First-principles data

[PBEsol] NiCO3 (R-3c), -1% uniaxial strain along [11-20]: volume per atom = 8.7 Å³ per atom [measured: unstrained NiCO3 (R-3c): volume = 8.98 Å³/atom (diffraction)]
[PBE] Ti-Cu-Al compound Ti3CuAl2 (P2/m), (001) plane strained biaxially by -1%: unit-cell parameter a = 4.779 Å, lattice parameter b = 2.832 Å, length of lattice vector c = 6.831 Å, ρ_calc = 4.690 g cm⁻³, mean nearest-neighbor separation = 2.728 Å, shortest Ti–neighbor distance in the first coordination shell = 2.744 Å